Calculated properties

Q: What does r²SCAN give for orthorhombic AIS?
A: The ΔH_f is -0.59 eV/atom.

Q: What does LDA give for trigonal yttrium oxide sulfide (remark: doubtful: it includes the strain energy of another functional's geometry)?
A: The ΔH_f is -3.57 eV/atom.

Task: estimate the vdW-DF result for BiSbTe3 [#160] (remark: doubtful: it includes the strain energy of another functional's geometry).
Answer: ΔH_f -0.10 eV/atom

Q: What does LDA give for Ti3NbN4 [R-3m]?
A: The ΔH_f is -2.00 eV/atom.

Q: What does AM05 give for HfScW2VMo [#8] (remark: doubtful: it includes the strain energy of another functional's geometry)?
A: The ΔH_f is -0.01 eV/atom.

Q: What does LDA+SOC give for SnSSe [#156] (remark: doubtful: it includes the strain energy of another functional's geometry)?
A: The ΔH_f is -0.42 eV/atom.

Q: What does PBEsol give for LaYS3 (lanthanum yttrium sulfide) [#156]?
A: The ΔH_f is -2.10 eV/atom.

Task: estimate the MACE-MPA-0 (machine-learned potential) result for orthorhombic germanium monoselenide (remark: doubtful: it includes the strain energy of another functional's geometry).
Answer: ΔH_f -0.23 eV/atom
When it is measured, the formation enthalpy is -50.3 kJ/mol, or -0.261 eV/atom (298.15 K, fluorine combustion calorimetry).

Q: What does vdW-DF-cx give for KRb2AgCr2O8 [#164]?
A: The ΔH_f is -1.99 eV/atom.

Task: estimate the AM05 result for SrCu2O3 [#59] (remark: doubtful: it includes the strain energy of another functional's geometry).
Answer: ΔH_f -1.33 eV/atom

Task: estimate the SevenNet-0 (machine-learned potential) result for Rb2K2OBr2 [#44].
Answer: ΔH_f -1.52 eV/atom

Task: estimate the PBE result for Zr3CN2 [#71].
Answer: ΔH_f -1.53 eV/atom

Q: What does r²SCAN give for W3AlC2 [#194] (remark: doubtful: it includes the strain energy of another functional's geometry)?
A: The ΔH_f is 0.12 eV/atom.

Q: What does PET-MAD-S 1.6 (machine-learned potential) give for Si4Ge3C [P-43m]?
A: The ΔH_f is 0.18 eV/atom.

Q: What does PBEsol give for Li4Ga4SiGe3 [#215]?
A: The ΔH_f is -0.22 eV/atom.

Q: What does PBE give for β-zinc diphosphate?
A: The ΔH_f is -1.97 eV/atom.
Measurements on Zn2P2O7 (C2/c) find a formation enthalpy of -600 kcal/mol, or -2.365 eV/atom (single crystal, 298.15 K).

Task: estimate the LDA result for PdNiSi2 [#25] (remark: doubtful: it includes the strain energy of another functional's geometry).
Answer: ΔH_f -0.51 eV/atom

Task: estimate the LDA result for IrPd2NiGe2 [#115] (remark: doubtful: it includes the strain energy of another functional's geometry).
Answer: ΔH_f -0.33 eV/atom

Q: What does r²SCAN give for SnGeSeTe [#160]?
A: The ΔH_f is -0.21 eV/atom.

Task: estimate the r2SCAN+D3(BJ) result for In6C3TeS2 [#8] (remark: doubtful: it includes the strain energy of another functional's geometry).
Answer: ΔH_f 0.18 eV/atom

Task: estimate the PBE result for SrNb3C6 [R3m].
Answer: ΔH_f 0.09 eV/atom

Q: What does LDA give for AlGa2Nb3N8 [#6] (remark: doubtful: it includes the strain energy of another functional's geometry)?
A: The ΔH_f is -0.95 eV/atom.

Task: estimate the SevenNet-l3i5 (machine-learned potential) result for tetragonal stannous oxide (remark: doubtful: it includes the strain energy of another functional's geometry).
Answer: ΔH_f -1.27 eV/atom
As measured, it has a formation enthalpy of -285.8 kJ/mol (298 K, Barin thermochemical tables).

Q: What does PBE+D4 give for Sb2SeTe2 [#160] (remark: doubtful: it includes the strain energy of another functional's geometry)?
A: The ΔH_f is -0.15 eV/atom.